{"compound": "SiP", "space_group": "R3m, rhombohedral", "system": "uniaxially strained by +2% along [1-100]", "observed": "unstrained SiP (Cmc21): band gap 1.71 eV", "method": "M06-SX", "calculated Eg [eV]": 0.61}
{"compound": "Ti4VPd3", "space_group": "P4/mmm, tetragonal", "method": "LDA (VWN)", "calculated Eg [eV]": 0.00}
{"compound": "CaYPt2", "space_group": "P4/mmm, tetragonal", "system": "uniaxially strained by +1.5% along [001]", "method": "HSE06", "calculated Eg [eV]": 0.00}
{"compound": "HfTa3Si2", "space_group": "Fmm2, orthorhombic", "method": "r²SCAN+SOC", "calculated Eg [eV]": 0.00}